Computed values

Compound & Space group & Method & Enthalpy of formation [eV/atom] & lab value \\
\hline
MoO$_{2}$Cl$_{2}$·H$_{2}$O & No. 31 & r2SCAN+rVV10 & -1.45 & MoO2Cl2(H2O) (phase not stated): formation enthalpy = -245.4 kcal/mol (298 K) \\
Ba$_{3}$GeN$_{3}$H & No. 187 & HSE06 & -0.30 & - \\
AgPd$_{5}$P & No. 123 & r2SCAN+rVV10 & -0.32 & - \\
TlGe2I5 & I4/mcm & r²SCAN & -0.37 & - \\
LiCoO2 & R3m & r2SCAN+U & -1.64 & LiCoO2 (R-3m): formation enthalpy = -679.6 kJ/mol (powder, 300 K) \\
Be$_{2}$Sc & No. 191 & r²SCAN & -0.05 & - \\
Be$_{4}$MgS$_{5}$ & No. 5 & r²SCAN & -1.26 & - \\
VO(AsO4) & P4/n & r²SCAN & -1.86 & - \\
AlO(OH) & Pmn21 & r²SCAN & -2.46 & AlO(OH) (boehmite, Cmcm): formation enthalpy = -1000 kJ/mol (298 K) \\
URe3C & Pm-3m, #221 & r²SCAN & -0.02 & - \\
TaScO$_{4}$ & No. 30 & r²SCAN & -3.46 & - \\
PtMgP & No. 216 & r²SCAN & -0.63 & - \\